1. Al2PAs [P-4m2], +2.4% uniaxial strain along [001]: PET-MAD-S 1.6 (machine-learned potential) average volume per atom 22 Å³/atom
2. Na2MgZnSTe2 [Cm]: PBEsol Hill-averaged shear modulus G_H 9.67 GPa, isotropic Young's modulus in the Voigt–Reuss–Hill (VRH) scheme 25.58 GPa, polycrystalline Poisson's ratio ν (Hill average) 0.323, longitudinal acoustic velocity (polycrystalline average) 3.124 km s⁻¹, polycrystalline transverse sound velocity 1.597 km s⁻¹
3. hexagonal graphite (carbon), strained +2.4% in shear between [11-20] and [0001]: r2SCAN+rVV10 (remark: doubtful: the differences between the cells may be largely numerical noise or rounding; without LO-TO splitting) ω_max(Γ) 1611 cm⁻¹ [lab value: unstrained C (hexagonal graphite, P63/mmc): highest zone-centre phonon 1588 cm⁻¹ (infrared spectroscopy)]
4. tetragonal YAu3P [I4mm]: PBEsol C33 142.6 GPa, C44 21.76 GPa, intraband plasma frequency ω_p (isotropic average) 4.261 eV, Drude ħω_p (ab-plane component) 3.962 eV, ħω_p,c 4.802 eV, ρ_0λ averaged over transport directions 18.81 10⁻¹⁶ Ω m²
5. trigonal In2NAs [P3m1], -1.5% biaxial strain parallel to (10-10): LDA average volume per atom 21 Å³/atom
6. D022 VPt3, +3% biaxial (100) strain at constant perpendicular cell length: PBEsol net magnetization 0.2 μB/atom [lab value: unstrained VPt3 (I4/mmm): saturation moment per atom 0.025 μB (4.2 K, high-field magnetization to 150 kOe)]
7. orthorhombic RbTe [Pbam]: SevenNet-l3i5 (machine-learned potential) average volume per atom 42 Å³/atom
8. tetragonal AgMn2InTe4 [I-42m], -0.75% biaxial strain parallel to (001): PBEsol (remark: without LO-TO splitting) ω_max(Γ) 202 cm⁻¹
9. Ca4Cu4SbAs3 [I4mm], at 20 GPa: r2SCAN (remark: without LO-TO splitting) ω_max(Γ) 312 cm⁻¹
10. tetragonal Li2NaAuO [P4/mmm]: SOGGA11 electron effective mass m* 0.17 mₑ
11. trigonal BaCaAg2As2 [P-3m1]: optB88-vdW average volume per atom 26 Å³/atom
12. tetragonal KBaSF [P4/nmm]: r2SCAN+D4 average volume per atom 25 Å³/atom
13. monoclinic Mg2BeS3 [Cc], strained +1.5% in shear between [010] and [001]: r2SCAN low-frequency dielectric constant 7
14. orthorhombic K2NaH2F [Cmcm]: HSE06 (remark: doubtful: it includes the strain energy of another functional's geometry) formation enthalpy -1.0 eV/atom
15. Ir2B3 [P63/mmc]: PET-OMAD-S (machine-learned potential) C44 128.0 GPa, polycrystalline Poisson's ratio ν (Hill average) 0.396, longitudinal acoustic velocity (polycrystalline average) 5.206 km s⁻¹, polycrystalline transverse sound velocity 2.162 km s⁻¹, Debye temperature Θ_D from the average sound velocity 338.8 K
16. rhombohedral Ca2Ga4SO7 [R3m]: GW (G0W0 from r2SCAN) theoretical band-gap energy 3.9 eV
17. tetragonal RaAuSF [P4/nmm]: SCAN formation enthalpy -2.0 eV/atom
18. hexagonal BaInBO3F2 [P63/m]: PET-MAD-S 1.6+D3(BJ) (machine-learned potential) (remark: without LO-TO splitting) ω_max(Γ) 1276 cm⁻¹
19. Pt2ZnB [Imma]: r2SCAN+SOC (remark: doubtful: it includes the strain energy of another functional's geometry) formation enthalpy -0.2 eV/atom
20. TlGaO2Cl2 [C2/c]: evGW@r2SCAN theoretical band-gap energy 3.6 eV
21. Mg2NF [I41/amd], at 10 GPa: OFR2 average volume per atom 10 Å³/atom [lab value: Mg2NF (I41/amd) at ambient pressure: volume 11.00 Å³/atom (diffraction)]
22. monoclinic Y2In2Se5S [Cm], -1.5% uniaxial deformation along [001]: vdW-DF-cx theoretical smallest direct gap 0.351 eV
23. orthorhombic Hf2TiCN2 [Imm2]: SevenNet-l3i5 (machine-learned potential) average volume per atom 11 Å³/atom
24. Zn2GaPN4 [I-4], +2% biaxial strain in the (001) plane: r2SCAN average volume per atom 11 Å³/atom
25. rocksalt titanium monocarbide [Fm-3m], -1.5% uniaxial deformation along [001]: PBEsol room-temperature resistivity 12 μΩ cm [lab value: unstrained TiC (Fm-3m): resistivity 60 μΩ cm (298 K)]
26. hexagonal K2Cu2SeTe [P-6m2]: PBEsol lowest zone-centre optic mode frequency (negative when imaginary) 50.35 cm⁻¹
27. trigonal Be5CdTe6 [P31m]: PBEsol (remark: without LO-TO splitting) ω_max(Γ) 489 cm⁻¹
28. tetragonal Si7C [I-42m]: r2SCAN Hill-averaged shear modulus G_H 85.09 GPa, isotropic Young's modulus in the Voigt–Reuss–Hill (VRH) scheme 205.5 GPa, C11 201.9 GPa, C12 74.07 GPa, C13 75.21 GPa
29. monoclinic Cs4AuAgAs2 [C2/m]: evGW@r2SCAN theoretical smallest direct gap 1.993 eV
30. tetragonal V2Te [I4/mmm]: r2SCAN theoretical band-gap energy 0.0 eV
31. tetragonal CdIn2SiN4 [I-42m]: PBEsol (remark: without LO-TO splitting) ω_max(Γ) 771 cm⁻¹
32. Zr2S3Te [P3m1]: r2SCAN+rVV10 lowest zone-centre optic mode frequency (negative when imaginary) 20.95 cm⁻¹